First-principles data

TiAgGa2 [Fm-3m], on the lattice of TiAgAl2 by AM05 -> calculated electronic band gap 0.00 eV
MoS₂, 2D slab, +2% uniaxial strain along a shortest lattice vector by DFT-PBE -> conduction band minimum below the vacuum level 4.39 eV
PdPtCo [P3m1] by DFT (r2SCAN) -> density of states N(E) averaged over approximately E_F ± 0.2 eV 0.884 states/eV per atom, average electron speed at the Fermi level 4.245 10⁵ m/s, spin polarisation of the electronic states near the Fermi level -66.05 %, highest spin moment of any atom 2.152 μB
MgCsBr₃ [P6₃/mmc] by DFT (r2SCAN) (remark: without LO-TO splitting) -> highest Γ-point phonon frequency 326 cm-1
Mg₃BIn [Pm3̄m] by MACE-MPA-0 (machine-learned potential) -> lowest zone-center optical phonon frequency (negative if imaginary) 77.72 cm-1
ThSi [P63/mmc], -1.5% uniaxial strain along [0001] by DFT-PBEsol -> mean lateral strain ε_lat 0.234 %
VWO₄ [P2₁/c], +0.8% biaxial strain in the (010) plane by DFT-PBE -> magnetic moment per atom 0.40 Bohr magnetons per atom
ordered CdS₀.₅Te₀.₅ [P3m1] by MACE-MPA-0 (machine-learned potential) -> average volume per atom 31.5 A^3/atom
Mg2Zn3O5 [Imm2], -3% biaxial strain in the (010) plane by DFT (r2SCAN) -> electron effective mass m* 0.29 m0
alpha-SnS [Pnma], +2.4% biaxial strain in the (100) plane, other dimensions held by rev-vdW-DF2 -> calculated E_g^dir 1.240 eV [measured: unstrained SnS (orthorhombic, Pnma): smallest direct gap 1.3 eV (bulk)]
MnVAs [P4/nmm], +2.25% biaxial strain in the (100) plane by DFT-PBE (remark: doubtful: the cells may differ in a second way, such as a distortion that only some of them made, so their differences needn't come from the stated change) -> magnetic moment per atom 0.77 Bohr magnetons per atom
TaLiO₃ [P4/mbm] by AM05 -> total energy with respect to the R3c structure 75.42 meV per atom
NiFeS₂ [Fd3̄m] by rVV10 -> density of states N(E) averaged over approximately E_F ± 0.4 eV 0.919 states/eV per atom, spin polarisation of the electronic states near the Fermi level -42.41 %, highest spin moment of any atom 2.559 μB
epsilon-FeSi [P213], -2% uniaxial strain along [001] by GW (G₀W₀@PBE) (remark: doubtful: the step to a band edge, which was taken from another method's bands, may not hold here) -> calculated E_g^dir 0.190 eV [measured: unstrained FeSi (cubic FeSi (B20), P213): smallest direct gap 0.07 eV (single crystal, 7 K, spectroscopic ellipsometry)]
rock-salt ScN by DFT (r2SCAN) -> average volume per atom 11.5 A^3/atom [measured: volume 10.94 Å³/atom (diffraction)]
In2Ga6Te3Se5 [P3m1], at 0.5 GPa by r2SCAN+D3(BJ) -> unit-cell edge length a 3.931 Å, c lattice constant 32.79 Å, density 5.394 g/cm3, mean nearest-neighbour distance 2.526 Å, shortest Se nearest-neighbour distance 2.508 Å, longest Se bond length in the first coordination shell 2.623 Å